Simulation summary

compound  space group  experiment  method  modulus of elasticity in shear [GPa]  modulus of elasticity [GPa]
Cu2CdSnTe2S2  C2  -  r2SCAN+rVV10  22  60
EuNiIn5  P4/mmm  -  DFT-r2SCAN  34  87
monoclinic Hf$_2$ZrO  #9  -  DFT-r2SCAN  78  200
rhombohedral Y$_4$As$_3$  #166  -  r2SCAN+D4  36  91
orthorhombic MnNi$_5$  #65  -  DFT-r2SCAN  100  257
Al2Hf5N3  R-3m  -  r2SCAN+rVV10  134  323
orthorhombic Cu$_2$NiO$_3$  #59  -  DFT-r2SCAN  60  155
defect chalcopyrite cadmium aluminum selenide  #82  -  r2SCAN+rVV10  21  55
monoclinic SrCoGe$_2$O$_6$  #15  -  r2SCAN+U  51  133
TaMoN  P4/nmm  -  r2SCAN+rVV10  189  475
B2 TiTc  -  -  DFT-r2SCAN  74  200
triclinic K$_2$MgMo$_2$O$_8$·2H$_2$O  #2  -  r2SCAN+rVV10  20  52
Au2InAl  P21/m  -  DFT-r2SCAN  22  61
SrGaAs  Pnma  -  DFT-r2SCAN  16  43
pyrite-type osmium disulfide  #205  -  r2SCAN+rVV10  154  373
orthorhombic CaScNi  #63  -  DFT-r2SCAN  16  42
CuAlTeS  Cc  -  DFT-r2SCAN  32  84
hexagonal Hf$_3$Zr$_2$Ge$_3$  #193  -  DFT-r2SCAN  81  203
delta-tantalum nitride  -  TaN (hcp): Young's modulus 575.6 GPa  DFT-r2SCAN  117  316
tetragonal LiPd$_2$Ag$_3$  #123  -  DFT-r2SCAN  32  86
Sb4Te3S3  Pmc21  -  r2SCAN+rVV10  14  36
Ruddlesden-Popper SrLa2Al2O7  I4/mmm  shear modulus 100 GPa (polycrystal, 88.1% dense, ultrasonic)  DFT-r2SCAN  97  247
monoclinic ScRe$_2$O$_6$  #14  -  DFT-r2SCAN  121  312
monoclinic Li$_4$Mo$_3$O$_8$  #5  -  r2SCAN+U  29  78